VZnAl2 (No. 139) by DFT-r2SCAN → energy of formation -0.2 eV per atom
MgTeO4 (No. 60) by DFT-r2SCAN → energy of formation -1.8 eV per atom
YGaTeO6 (No. 163) by DFT-r2SCAN → energy of formation -2.3 eV per atom
CsTlCaO3 (No. 63) by r²SCAN0 → energy of formation -1.7 eV per atom
GePSe (No. 52) by HSE06+D3 → energy of formation -0.2 eV per atom
BaIn2Te4 (No. 66) by DFT-r2SCAN → energy of formation -1.0 eV per atom
Bi3SbSe6 (No. 160) by r²SCAN+rVV10 → energy of formation -0.4 eV per atom
ThNiAg (No. 63) by DFT-r2SCAN → energy of formation -0.3 eV per atom
Sr2RhCu (No. 194) by vdW-DF3-opt2 → energy of formation -0.2 eV per atom
BaMnPF (No. 129) by DFT-HSE06 → energy of formation -2.2 eV per atom
RbIO3 (No. 160) by HSE06+D3 → energy of formation -1.0 eV per atom
GaOF (No. 31) by DFT-r2SCAN → energy of formation -2.4 eV per atom
SnSb2Te3 (No. 164) by r²SCAN+rVV10 → energy of formation -0.1 eV per atom
Zr5As2Te4 (R-3m) by DFT-r2SCAN → energy of formation -1.1 eV per atom
WGe2 (No. 62) by revTPSS → energy of formation -0.1 eV per atom
Y2Ir2Ge (No. 15) by DFT-r2SCAN → energy of formation -1.0 eV per atom
Ta2PdAl3 (No. 194) by DFT-r2SCAN → energy of formation -0.6 eV per atom
Y2W2O7 (C2/m) by r²SCAN+U → energy of formation -2.9 eV per atom
Ag3Hg2In3Te8 (No. 81) by r²SCAN+rVV10 → energy of formation -0.3 eV per atom
zincospiroffite (Zn2Te3O8) by PBE0 → energy of formation -1.2 eV per atom [measured: formation enthalpy = -1722 kJ/mol (powder, 298.15 K, acid-solution calorimetry in 5 N HCl)]
Ca10InNb5O24 (No. 1) by DFT-HSE06 → energy of formation -3.0 eV per atom
Zn2PbSiP4 (I-4) by DFT-r2SCAN → energy of formation -0.2 eV per atom
AsTeS3 (No. 11) by r²SCAN+rVV10 → energy of formation 0.0 eV per atom
InAsTe3 (No. 11) by DFT-HSE06 → energy of formation -0.2 eV per atom